Calculated properties

When GaAl2N3 (alloy, P63mc) is measured, the band gap is 4.87 eV (film, optical transmittance and reflectance). Calculations on tetragonal GaAl2N3 (I4/mmm, no. 139) (-0.8% (001) biaxial strain) with ωB97X yield a calculated band gap Eg of 8.98 eV.
Calculations on orthorhombic Ca2VO3 (Immm, no. 71) (-1.6% [010] uniaxial strain) with HLE16 yield a magnetic moment of 0.00 Bohr magnetons per atom.
With LDA (VWN)+SOC, we obtain for cubic ZrPtGe (F-43m, no. 216) a calculated band gap Eg of 1.04 eV.
Calculations on monoclinic Y2In2Se3S3 (Cm, no. 8) with LDA (remark: doubtful: it includes the strain energy of another functional's geometry) yield an enthalpy of formation of -1.27 eV per atom.
Calculations on LaEr2Al (P4/mmm) (on the lattice of LaEr2In) with PBEsol yield a ⟨vF⟩ of 0.767 10⁵ m/s, a degree of spin polarisation around EF of -75.12 % and a maximum local spin moment of 2.489 Bohr magnetons.
In the lab, Ga0.2In0.8P (alloy, F-43m) shows a band gap of 1.54 eV (single crystal, 300 K, direct, absorption). Calculations on tetragonal In4GaP5 (I-4, no. 82) with BLYP yield a calculated direct band gap of 0.682 eV.
With rSCAN, we obtain for hexagonal Zr2NS (P63/mmc, no. 194) a N(E) within ~0.2 eV of EF of 0.383 states/eV per atom.
With r²SCAN, we obtain for tetragonal LaRhNiGa2 (I-4m2, no. 119) a cell volume per atom of 18.2 Å³/atom.